First-principles data

Compound & Symmetry & Case & observed & Theory & Volume per atom [Å^3/atom] \\
\hline
O1-NiO$_2$ & P$\bar{3}$m1, #164 & [0001] axis strained uniaxially by -3% & - & r²SCAN+D3(BJ) & 9.5 \\
AlGa$_4$NP$_4$ & R3m, #160 & - & - & rMS-RPBEl & 18.5 \\
CsY$_5$S$_8$ & C2/m, #12 & - & - & r²SCAN & 27.5 \\
SO$_2$ & Aea2, #41 & - & volume = 18.45 Å³/atom (143 K, diffraction) & rev-vdW-DF2 & 17.3 \\
Ag$_2$PbSiSe$_2$Te$_2$ & C2, #5 & - & - & HSE & 28.9 \\
RhPdIn$_2$ & Fm$\bar{3}$m, #225 & - & - & r²SCAN-L & 17.3 \\
ordered In$_{0.5}$Ga$_{0.5}$P & P3m1, #156 & (0001) in-plane biaxial strain of -3% & - & r²SCAN & 21.9 \\
tetragonal KNbO$_3$ & - & (110) in-plane biaxial strain of +1% & unstrained KNbO3 (P4mm): volume = 12.98 Å³/atom (diffraction) & HSE & 13.1 \\
V$_6$AlSn & Pm$\bar{3}$, #200 & - & - & r²SCAN & 14.4 \\
B2 NiAl & Pm-3m & - & volume = 11.96 Å³/atom (diffraction) & GGA-PBEsol & 11.7 \\
Sr$_5$Ag & P4/mmm, #123 & (100) in-plane biaxial strain of -2% & - & PET-MAD-S 1.6 (machine-learned potential) & 44.8 \\
Pb3SnS4 & Cmmm & - & - & GGA-PBEsol & 25.2 \\
Rh$_5$Co & P$\bar{3}$m1, #164 & (0001) in-plane biaxial strain of +0.5% & - & rVV10 & 14.1 \\
Zr$_3$Pd$_3$Al$_2$Ga & Amm2, #38 & - & - & r²SCAN & 17.6 \\
Nb$_2$WTa$_5$ & Imm2, #44 & - & - & MACE-MPA-0 (machine-learned potential) & 18.0 \\
UCu$_5$ & F$\bar{4}$3m, #216 & - & - & r²SCAN-L & 14.4 \\
Ba3Cu6SiGe2 & C2/m & +2.25% biaxial strain in the (001) plane & - & HSE & 23.0 \\
Hf$_4$Co & Ibam, #72 & - & - & PET-OMat-S (machine-learned potential) & 20.0 \\
ZnSnP$_{14}$ & Pnma, #62 & [010] axis strained uniaxially by +3% & - & GGA-PBEsol & 19.4 \\
HfTi3O8 & P422 & - & - & r²SCAN+SOC & 9.9 \\
KLaNbTiO6 & F-43m & - & - & MACE-MPA-0 (machine-learned potential) & 12.8 \\
La5P4Sb & C2/m & +1% biaxial strain in the (001) plane & - & PET-OMat-S (machine-learned potential) & 29.4 \\
Zr$_6$CuSn & Pm$\bar{3}$, #200 & [111] axis strained uniaxially by +1% & - & GGA-PBEsol & 20.4 \\
ordered InP$_{0.4}$Sb$_{0.6}$ & Immm, #71 & - & - & GGA-PBEsol & 24.5 \\
C$_{14}$H$_{14}$Cl$_2$N$_2$O$_4$Pt & C2/c, #15 & at 6 gigapascals & C14H14Cl2N2O4Pt (C2/c) at ambient pressure: volume = 10.99 Å³/atom (150 K, diffraction) & r²SCAN+D3(BJ) & 8.6 \\
ZrPtSe3Te & Cm & at 1.5 GPa & - & r²SCAN+rVV10 & 24.4 \\
CS$_2$ & P$\bar{3}$m1, #164 & - & - & r²SCAN+rVV10 & 14.2 \\
Rb2K2ZnP2 & R-3m & +3.6% uniaxial strain along [1-100] & - & HSE & 37.5 \\
BeCdSnO$_4$ & I$\bar{4}$, #82 & - & - & HSE & 13.5 \\
ordered Mg$_{0.2}$Zn$_{0.8}$S$_{0.6}$Se$_{0.4}$ & R3m, #160 & - & - & HSE12 & 21.7 \\
CsBiSSe & R3m, #160 & (0001) in-plane biaxial strain of +1.6% & - & DFT-LDA & 31.0 \\
CdGa2 & I4/mmm & - & - & OFR2 & 18.9 \\